Simulation summary

Hf2N2Se (#194) | GGA-PBEsol (remark: without LO-TO splitting) | ω_max(Γ): 633 cm⁻¹
BaPtZnGa2 (#119) | HSE | calculated band-gap energy: 0.00 eV
Mg3Zn2O5 (#12) | GGA-PBEsol | electron effective mass: 0.28 mₑ
InGaS3 (#36), -1.5% biaxial strain in the (010) plane | r2SCAN+D3(BJ) | a-axis lattice constant: 3.706 Å | b-axis length: 19.46 Å | lattice parameter c: 6.062 Å | mass density: 4.264 g/cm3 | avg. NN distance r_NN: 2.316 Å | shortest Ga nearest-neighbour distance: 2.216 Å; vs experiment: InGaS3 (Cmc21): a = 3.811, b = 19.06, c = 6.194 Å (on the paper's own axes)
Ag2ThBr6 (#162) | BEEF-vdW | compression modulus: 12 GPa
Sn3Ge2Si (I-4m2) | HISS | calculated minimum direct band gap: 0.829 eV | harmonic mean of the directional hole effective masses: 0.081 mₑ
PtInSi (#216) | PET-MAD-S 1.6 (machine-learned potential) | ΔH_f: -0.41 eV per atom
Ca3ZnAl3Ga2 (#189) | r²SCAN | DOS near E_F (about ±0.2 eV): 0.364 states/eV per atom